DFT results

NaBaTiBiO6 (F-43m) (-0.5% biaxial strain in the (001) plane) was studied in SevenNet-0+D3(BJ) (machine-learned potential), where its average volume per atom equals 13 Å³/atom.
monoclinic CdHgTe4Zn2 (Pm) (-2.4% biaxial strain parallel to (001)) was studied in PET-OMat-S (machine-learned potential), where its average volume per atom equals 32 Å³/atom.
Within HISS, monoclinic NiSi (C2/m) is found to have an average volume per atom of 12 Å³/atom. When NiSi (Pnma) is measured, the volume is 12.09 Å³/atom (diffraction).
HfTe (P4/nmm) (+1.2% biaxial strain in the (001) plane) was studied in HSE06+D3(BJ) (remark: doubtful: it relaxed to a cell whose proportions differ from the given one's by over 8%), where its average volume per atom equals 22 Å³/atom.
Within r2SCAN meta-GGA, tetragonal O8PSc2V (I-4m2) (6 GPa) is found to have an average volume per atom of 11 Å³/atom.
Within r2SCAN meta-GGA, tetragonal Hf3Sb2Sc (P-4m2) is found to have an average volume per atom of 22 Å³/atom.
Within r2SCAN meta-GGA, ReNi7 (Fm-3m) (remark: doubtful) is found to have an average volume per atom of 11 Å³/atom.
triclinic C10H10O4Se2 (P-1) was studied in HSE06+D3, where its average volume per atom equals 11 Å³/atom.
Within DFT (PBEsol), c-BN (+2% biaxial strain parallel to (111)) is found to have an average volume per atom of 6 Å³/atom. As measured, unstrained BN (F-43m) has a volume of 5.91 Å³/atom (diffraction).
Within SevenNet-l3i5 (machine-learned potential), Au2Al2GeO6 (C2/m) is found to have an average volume per atom of 12 Å³/atom.
hexagonal BaO9Si4 (P-6c2) was studied in TM, where its average volume per atom equals 12 Å³/atom.
tetragonal O4SiTi (I4_1/a) (uniaxial strain ε = +3% along [110]) was studied in MACE-MPA-0 (machine-learned potential), where its average volume per atom equals 9 Å³/atom.
Within r2SCAN meta-GGA, trigonal SSe2Zn3 (P3m1) is found to have an average volume per atom of 22 Å³/atom.
monoclinic Au2Cs2S5Se (C2) was studied in OFR2, where its average volume per atom equals 29 Å³/atom.
LaTaO4 (I41/amd) was studied in DFT (PBEsol), where its average volume per atom equals 16 Å³/atom. When LaTaO4 (Cmc21) is measured, the volume is 13.63 Å³/atom (diffraction).
SiS2 (P6322) was studied in MACE-MPA-0 (machine-learned potential), where its average volume per atom equals 29 Å³/atom. Experimentally, SiS2 (I-42d) has a volume of 21.34 Å³/atom (diffraction).
Within PET-MAD-S 1.6 (machine-learned potential), orthorhombic CuO2Sr (Cmcm) (20 GPa) is found to have an average volume per atom of 12 Å³/atom.
tetragonal Al3Cu2 (I4/mmm) was studied in r2SCAN+rVV10, where its average volume per atom equals 14 Å³/atom.
Within r2SCAN+D3(BJ), LaH2Br (R-3m) is found to have an average volume per atom of 19 Å³/atom.
Within HSE06 hybrid DFT, tetragonal Ag12In3Sn (P4/mmm) is found to have an average volume per atom of 19 Å³/atom.
Within DFT (PBEsol), tetragonal Pt5W (P4/mmm) (5 GPa) is found to have an average volume per atom of 15 Å³/atom.
ZrSnS3Se (Cm) was studied in r2SCAN+D3(BJ), where its average volume per atom equals 24 Å³/atom.
orthorhombic IrSi was studied in TM, where its average volume per atom equals 14 Å³/atom. When it is measured, the volume is 13.99 Å³/atom (diffraction).
Within r2SCAN meta-GGA, monoclinic C7Ta6Zr (C2/m) (+2% biaxial strain parallel to (001)) is found to have an average volume per atom of 12 Å³/atom.